Computed values

Compound & Symmetry & Case & observed & Method & Remark & Result \\
\hline
TaNbSe5 & Cmcm & - & - & r2SCAN+rVV10 & - & density of electronic states g(E) within roughly 0.4 eV on either side of the Fermi level 0.490 states/eV per atom \\
δ′-Ti$_2$N & - & 7.5 GPa & Ti2N (I41/amd) at ambient pressure: volume 12.58 Å³/atom (diffraction) & CHGNet 0.3.0 (machine-learned potential) & - & volume per atom 12.0 Å3/atom \\
ordered BaZr$_{0.5}$Ti$_{0.5}$O$_3$ & No. 225 & (001) biaxial strain, ε = +1.5% & - & DFT (PBEsol) & - & strain-induced change in total energy 6.577 meV per atom; average in-plane normal stress (+ tensile, − compressive) 4.976 GPa \\
ZnSc$_2$SiO$_6$ & No. 87 & 8 GPa & - & DFT-LDA & - & volume per atom 9.0 Å3/atom \\
Ni3ZnN & Pm-3m & - & - & SCAN & - & formation energy per atom -0.17 eV per atom \\
ordered LiTa$_{0.5}$Nb$_{0.5}$O$_3$ & No. 25 & - & - & DFT (PBEsol) & doubtful & hole conductivity effective mass (directional harmonic mean) 1.696 m₀ \\
ordered PbS$_{0.25}$Se$_{0.75}$ & No. 123 & - & - & HSE06 hybrid DFT & - & computed E$_g$^dir 0.607 eV \\
V$_2$TaWC$_4$ & No. 12 & - & - & DFT (PBEsol) & - & volume per atom 9.7 Å3/atom \\
Se & P3121 & at 4 GPa & - & DFT (PBEsol) & - & H − H(P3221) 0.000 meV per atom \\
VCoSi2 & P4/mmm & - & - & DFT (PBEsol) & - & formation energy per atom -0.44 eV per atom \\
rock-salt InP & No. 225 & - & bulk modulus 130 GPa (6-coordinate, high-pressure phase) & DFT-LDA & - & bulk modulus B$_0$ 89 GPa \\
ZnNi2O4 & Fd-3m & +1.2% biaxial strain in the (111) plane & - & DFT (PBE) & - & volume per atom 10.3 Å3/atom \\
ordered Zr$_{1.5}$Ti$_{0.5}$NbN$_3$ & No. 6 & uniaxial strain ∥ [100]: +3% & - & DFT (PBE) & - & density of electronic states g(E) within roughly 0.4 eV on either side of the Fermi level 0.390 states/eV per atom; strain-induced change in total energy 10.10 meV per atom; uniaxial normal stress (compression negative) 9.528 GPa \\
MoFeIr$_2$B$_2$ & No. 31 & - & - & RPBE & - & total magnetic moment per atom 0.34 μB per atom \\
CsCaIBr₂ & P4/mmm & - & - & r2SCAN meta-GGA & - & hole conductivity effective mass (directional harmonic mean) 1.204 m₀ \\
Al2NP & R3m & - & - & PET-OMat-S+D3(BJ) (machine-learned potential) & - & lowest optical phonon frequency at Γ (imaginary shown as negative) 161.1 cm-1 \\
GaAlAs2 & P3m1 & - & - & GFN1-xTB (tight binding) & - & lowest optical phonon frequency at Γ (imaginary shown as negative) 43.35 cm-1 \\
ordered GeS$_{0.5}$Se$_{0.5}$ & No. 129 & - & - & DFT (PBEsol) & - & volume per atom 20.3 Å3/atom \\
ZrSiO$_4$ & No. 141 & uniaxial strain ∥ [110]: -1.5% & unstrained ZrSiO4 (zircon, I41/amd): static permittivity 12 (ceramic, approximate value) & r2SCAN meta-GGA & - & low-frequency dielectric constant 12.3 \\
hexagonal La$_2$O$_3$ & No. 164 & uniaxial strain ∥ [11-20]: +2% & - & MACE-MPA-0 (machine-learned potential) & - & strain-induced change in total energy 1.083 meV per atom; uniaxial normal stress (compression negative) 1.047 GPa \\
ordered Mg$_{0.4}$Cd$_{0.2}$Hg$_{0.4}$S & No. 119 & - & - & B3LYP & - & computed E$_g$^dir 2.323 eV \\
WPI & No. 187 & - & - & DFT-LDA & - & stiffness matrix element C33 184.0 GPa; stiffness matrix element C44 41.90 GPa \\
Bi$_2$ScAlO$_6$ & No. 123 & - & - & DFT (PBE) & - & density 7.941 g/cm^3; average nearest-neighbour interatomic distance 2.082 Å; a 3.968 Å; cell parameter along the c axis 7.783 Å; mean Bi-site bond distance (CN = 12) 2.788 Å \\
B3 AlP & - & (110) biaxial strain, ε = -1.2% & unstrained AlP (F-43m): smallest direct gap 3.62 eV & TPSS & - & computed E$_g$^dir 3.533 eV \\
rutile SnO$_2$ & - & - & highest zone-centre phonon 779.5 cm⁻¹ (rutile, powder, 80 K, Raman spectroscopy) & DFT (PBE) & without LO-TO splitting & highest phonon wavenumber at q = 0 (without LO–TO splitting) 707 cm-1 \\
Sr$_2$FeVO$_6$ & No. 123 & - & - & DFT (PBEsol) & - & volume per atom 11.0 Å3/atom \\
Sc2AlN3 & Immm & - & - & HSEsol & - & computed band-gap energy 1.47 eV \\
Zn$_3$GeO$_4$ & No. 8 & 4 GPa & - & PBE+D3 & - & volume per atom 12.5 Å3/atom \\
W2MoN3 & R32 & R32 order with 67% unlike pairs & - & DFT (PBEsol) & - & volume per atom 10.0 Å3/atom \\
Ge$_2$CO$_6$ & No. 5 & (001) biaxial strain, ε = -1.6% & - & DFT (PBEsol) & - & strain-induced change in total energy 2.212 meV per atom; average in-plane normal stress (+ tensile, − compressive) -1.826 GPa \\
LuAl$_3$C$_3$ & No. 194 & constrained to the ScAl$_3$C$_3$ lattice & - & DFT (PBEsol) & - & stiffness matrix element C44 170.9 GPa; Hill-averaged Poisson ratio 0.190; polycrystalline longitudinal sound velocity 8.287 km/s; polycrystalline transverse sound velocity 5.127 km/s; Debye temperature Θ$_D$ from the average sound velocity 745.4 K \\
Ir5Rh & Pmm2 & - & - & MACE-MPA-0 (machine-learned potential) & - & formation energy per atom 0.06 eV per atom \\